| Formula | Space group | System | Functional | Remark | Top optical phonon [cm⁻¹] | experiment |
|---|---|---|---|---|---|---|
| WCu<sub>2</sub>In | P4/mmm | - | HSE12s+SOC | without LO-TO splitting | 207 | - |
| ordered AlAs<sub>0.25</sub>Sb<sub>0.75</sub> | I-42m | - | MACE-MPA-0 (machine-learned potential) | without LO-TO splitting | 300 | - |
| Al<sub>2</sub>SnSe | I-42d | biaxial ε<sub>∥</sub> = +3%, (110) plane | DFT (PBEsol) | without LO-TO splitting | 326 | - |
| Be2CdZnS4 | P3m1 | - | MACE-MPA-0 (machine-learned potential) | without LO-TO splitting | 558 | - |
| CsRb2At3 | P-3m1 | +1% biaxial strain in the (0001) plane, other dimensions held | DFT (PBEsol) | without LO-TO splitting | 78 | - |
| antifluorite Mg<sub>2</sub>C | - | biaxial ε<sub>∥</sub> = -1.5%, (001) plane | vdW-DF-cx | without LO-TO splitting | 420 | - |
| L12 TaRh<sub>3</sub> | - | [110], [001] shear strain component = +6.75% | PET-OMat-S (machine-learned potential) | without LO-TO splitting | 254 | - |
| AlB<sub>2</sub> | P6/mmm | +1% uniaxial deformation along [0001], cell otherwise fixed | hybrid DFT (HSE06) | without LO-TO splitting | 1017 | unstrained AlB2 (hexagonal AlB2-type, P6/mmm): highest zone-centre phonon = 980 cm⁻¹ (Raman scattering) |